[mBJ] tetragonal Be2 Cd3 S1 Se4 in I-4m2, No. 119, (001) plane strained biaxially by +3%, remaining dimensions unchanged: calculated direct band gap = 2.114 eV
[LC-ωPBE] rhombohedral Al1 F6 Ir1 in R-3, No. 148: calculated direct band gap = 10.66 eV
[LAK] rhombohedral ordered Hg0.5Mg0.5Te in R3m, No. 160: calculated direct band gap = 0.504 eV
[r2SCAN0] rhombohedral Bi1 Cd2 O6 Sc1 in R3, No. 146: calculated direct band gap = 3.758 eV
[DFT-PBEsol] orthorhombic Br2 Cl1 Ti1 in Amm2, No. 38: calculated direct band gap = 0.182 eV
[RS-DDH] monoclinic Bi4 O8 Pb1 Sr1 in Cm, No. 8, using the BaSrBi4O8 cell parameters: calculated direct band gap = 3.630 eV
[DFT-PBEsol] rhombohedral ordered Mg0.5Cd0.5Se0.5Te0.5 in R3m, No. 160, ε_biax = +2% in the (10-10) plane: calculated direct band gap = 0.744 eV
[rVV10] triclinic C18H10Cl2O2S2 in P-1, No. 2, at a pressure of 4 GPa (remark: doubtful: the cell isn't fully relaxed): calculated direct band gap = 1.112 eV; vs experiment: C18H10Cl2O2S2 (P-1) at ambient pressure: optical gap = 2.08 eV (295 K, optical spectroscopy)
[HSE06+D3] 3R-WS2 in R3m, +1.5% uniaxial strain along [1-100]: calculated direct band gap = 2.314 eV, E_strain = 2.680 meV per atom, stress along the uniaxial loading direction (positive for tension) = 3.592 GPa; vs experiment: unstrained WS2 (3R, R3m): smallest direct gap = 2.06 eV (77 K, A exciton transition energy, exciton binding not added)
[DFT (r2SCAN)] SiSe2 in C2221: calculated direct band gap = 2.314 eV
[Hartree-Fock] Al3GaP4S12Se4 in P1: calculated direct band gap = 9.736 eV
[hybrid DFT (HSE06)] Na4K2I5Cl in C2/m, +2.4% shear strain between [010] and [001] (remark: doubtful: the differences between the cells may be largely numerical noise or rounding): calculated direct band gap = 4.505 eV
[rev-vdW-DF2] trigonal Pt1 S6 Se2 Ti3 in P3m1, No. 156, using the Sn3PtS6Se2 cell parameters (remark: doubtful: the gap is so narrow that the bands may be crossed or inverted): calculated direct band gap = 0.133 eV
[HSE06+D3(BJ)] C4H8N10O8 in P-1, +3% biaxial strain in the (001) plane: calculated direct band gap = 3.823 eV
[hybrid DFT (HSE06)] cubic Ir1 Nb1 Pb1 in F-43m, No. 216: calculated direct band gap = 1.908 eV, arithmetic mean of the Voigt and Reuss shear moduli = 66.09 GPa, polycrystalline Young's modulus (Hill) = 176.8 GPa, C11 = 271.3 GPa, C12 = 136.6 GPa, C44 = 65.25 GPa
[DFT-PBEsol] tetragonal ordered Sc0.6Al0.4N in I-4m2, No. 119, using the Sc3Ga2N5 cell parameters: calculated direct band gap = 2.061 eV
[r2SCAN+rVV10] rhombohedral As3 In7 P4 in R3m, No. 160, 14% unlike-species pairs, R3m ordering: calculated direct band gap = 0.434 eV
[evGW0@PBEsol] trigonal Ir1 K1 S2 in P-3m1, No. 164: calculated direct band gap = 2.246 eV
[BEEF-vdW] thortveitite-type scandium digermanate in C2/m, No. 12, at a pressure of 9 GPa: calculated direct band gap = 4.657 eV
[WC] trigonal Ag1 F3 K2 in P-3m1, No. 164: calculated direct band gap = 2.086 eV
[SCAN+rVV10] trigonal ordered Ga0.5Sc0.5N in P-3m1, No. 164: calculated direct band gap = 2.339 eV
[evGW0@r2SCAN] trigonal S1 Te5 Zn6 in P3m1, No. 156, ε_biax = +3% in the (10-10) plane: calculated direct band gap = 1.472 eV
[DD-r2SCANH] triclinic Al1 C4 Cs2 O12 Sc1 in P-1, No. 2: calculated direct band gap = 8.467 eV
[r2SCANh] Sn3Zr2SSe9 in P3m1: calculated direct band gap = 1.698 eV
[hybrid DFT (HSE06)] Cd3S2Se in R3m: calculated direct band gap = 1.711 eV
[hybrid DFT (HSE06)] rhombohedral ordered Cd0.2Hg0.4Zn0.4Se in R3m, No. 160: calculated direct band gap = 0.665 eV, harmonic mean of the directional hole effective masses = 0.198 m_0
[MN12-SX] triclinic C6 F8 O4 in P-1, No. 2: calculated direct band gap = 4.607 eV
[HSEsol] In2CS in I-42d: calculated direct band gap = 1.540 eV, harmonic mean of the directional hole effective masses = 0.256 m_0
[DFT (r2SCAN)] monoclinic Cd1 Te2 Tl2 in P2_1/m, No. 11: calculated direct band gap = 0.344 eV
[r2SCANh] monoclinic K1 Rb1 S5 in Cm, No. 8: calculated direct band gap = 2.220 eV
[hybrid DFT (HSE06)] orthorhombic O4 Pt1 Se1 in Cmcm, No. 63, at a pressure of 5 GPa: calculated direct band gap = 1.875 eV, harmonic mean of the directional hole effective masses = 2.972 m_0
[SCAN+rVV10] trigonal Mg2 Pb1 S4 Zn1 in P3m1, No. 156: calculated direct band gap = 1.711 eV